Computed values

Q: What does DFT (PBE) give for wurtzite CdTe (P63mc)?
A: The mean atomic volume is 36.3 Å3/atom.
In experiments on CdTe (F-43m), the volume is 34.01 Å³/atom (diffraction).

Task: estimate the PET-MAD-S 1.6 (machine-learned potential) result for α-quartz silicon(IV) oxide (+3% uniaxial strain along [0001]).
Answer: mean atomic volume 12.9 Å3/atom
Measurements on unstrained SiO2 (P3221) find a volume of 12.58 Å³/atom (298 K, diffraction).

Q: What does EAM (force field) give for intermetallic Co2AgPd (P-6m2, No. 187) (-1.6% uniaxial strain along [1-100])?
A: The mean atomic volume is 13.7 Å3/atom.

Q: What does MEAM (force field) give for intermetallic Pt3Fe (P4/mmm, No. 123) (+0.8% uniaxial strain along [100])?
A: The mean atomic volume is 14.2 Å3/atom.
In the lab, unstrained Pt3Fe (Pm-3m) shows a volume of 14.42 Å³/atom (diffraction).

Task: estimate the PBEsol+D3 result for SrMgSe2 (strontium magnesium selenide) (R-3m, No. 166) (+0.75% biaxial strain in the (0001) plane).
Answer: mean atomic volume 24.7 Å3/atom

Q: What does DFT (PBEsol) give for thiospinel CoNi2S4 (+1.2% biaxial strain in the (001) plane)?
A: The mean atomic volume is 14.3 Å3/atom.

Task: estimate the DFT (PBE) result for Al3GaP4 (P-43m) (+1.6% biaxial strain in the (111) plane).
Answer: mean atomic volume 21.4 Å3/atom

Task: estimate the DFT (PBE) result for LaBiGa2O6 (lanthanum bismuth gallium oxide) (P-3m1, No. 164).
Answer: mean atomic volume 14.2 Å3/atom

Task: estimate the r2SCAN meta-GGA result for CsCl-type rubidium bromide.
Answer: mean atomic volume 35.2 Å3/atom
When RbBr (Fm-3m) is measured, the volume is 40.65 Å³/atom (diffraction).

Q: What does DFT (PBEsol) give for Y2NiAlO6 (yttrium nickel aluminum oxide) (R-3, No. 148) (+2% biaxial strain in the (0001) plane)?
A: The mean atomic volume is 10.4 Å3/atom.

Task: estimate the DFT (PBEsol) result for MgZn2O3 (magnesium zinc oxide) (P3m1, No. 156) (P3m1 order with 33% unlike pairs).
Answer: mean atomic volume 11.8 Å3/atom

Q: What does DFT (PBE) give for intermetallic AgMgAuSn (F-43m, No. 216) (at 3 GPa)?
A: The mean atomic volume is 19.4 Å3/atom.

Task: estimate the RPBE result for omega-phase columbium.
Answer: mean atomic volume 18.7 Å3/atom
Experimentally, Nb (Im-3m) has a volume of 18.56 Å³/atom (diffraction).

Q: What does DFT (PBE) give for HfZrTiO6 (hafnium zirconium titanium oxide) (P3m1, No. 156)?
A: The mean atomic volume is 10.5 Å3/atom.

Task: estimate the EAM (force field) result for intermetallic Fe3Co4PtPd4 (Pmm2, No. 25).
Answer: mean atomic volume 12.9 Å3/atom

Task: estimate the rVV10 result for ordered MoS0.5Te1.5 (P3m1, No. 156).
Answer: mean atomic volume 24.4 Å3/atom

Q: What does DFT (PBEsol) give for β-copper(I) aluminate (+3% biaxial strain in the (010) plane)?
A: The mean atomic volume is 11.2 Å3/atom.
Experiment gives unstrained CuAlO2 (R-3m) a volume of 10.04 Å³/atom (diffraction).

Q: What does PET-OMAD-S (machine-learned potential) give for ordered AlAs0.5Sb0.5 (R3m, No. 160)?
A: The mean atomic volume is 25.9 Å3/atom.

Q: What does r2SCAN meta-GGA give for ordered Ba0.5Ca0.5ZrO3 (Cmmm, No. 65)?
A: The mean atomic volume is 14.1 Å3/atom.

Task: estimate the DFT (PBEsol) result for ordered Cd0.8Hg0.2Te (R3m, No. 160) (-0.8% biaxial strain in the (0001) plane).
Answer: mean atomic volume 34.0 Å3/atom

Q: What does PET-OMat-S (machine-learned potential) give for cubic barium metastannate (Pm-3m, No. 221) (-0.75% uniaxial strain along [110])?
A: The mean atomic volume is 14.6 Å3/atom.
Experiment gives unstrained BaSnO3 (Pm-3m) a volume of 13.87 Å³/atom (diffraction).

Task: estimate the GFN1-xTB (tight binding) result for ordered W0.75Mo0.25S0.5Se1.5 (Pm, No. 6) (+1.5% uniaxial strain along [010]).
Answer: mean atomic volume 18.7 Å3/atom

Q: What does MACE-MPA-0 (machine-learned potential) give for ordered SrHf0.5Ti0.5O3 (Amm2, No. 38)?
A: The mean atomic volume is 13.4 Å3/atom.

Task: estimate the vdW-DF-C09 result for HgCuAs (mercury copper arsenide) (P4/nmm, No. 129) (at 1.5 GPa).
Answer: mean atomic volume 17.6 Å3/atom